First-principles data

Measurements on LaOBr (P4/nmm) at ambient pressure find an optical gap of 5.35 eV (powder, diffuse reflectance edge). Within DFT-r2SCAN, lanthanum oxybromide (LaOBr) (P4/nmm) (under 0.5 GPa pressure) is found to have a computed band gap of 4.3 eV.
Within DFT (LDA), Al3 In2 Sb5 (R-3m) is found to have a computed band gap of 0.0 eV.
Br3 Cu1 Fr4 (Cmmm) was studied in DD-r2SCANH, where its computed band gap equals 3.6 eV.
Measurements on AlN (adamantine, P63mc) find a band gap of 6.2 eV (300 K). aluminum nitride (AlN) (P42/mnm) was studied in B3PW91, where its computed band gap equals 5.6 eV.
Within DFT-HSE06, Ni1 Pd2 Sc3 (P4/mmm) is found to have a computed band gap of 0.0 eV.
Au1 Ga3 Ge2 Mg3 (P-62m) was studied in DFT-PBEsol, where its computed band gap equals 0.0 eV.
As measured, LiIO3 (P63) has a band gap of 4.0 eV (room-temperature experimental gap). alpha-lithium iodate was studied in GLLB-SC, where its computed band gap equals 6.2 eV.
Within DFT-PBEsol, Ti2WAl3 (Cmmm) is found to have a computed band gap of 0.0 eV.